How well do first-principles methods describe C2H9N4O4PS (P-1)?

Volume: calculated: r2SCAN+rVV10 9.93 Å³/atom | measured: 10.34 Å³/atom (295 K, diffraction)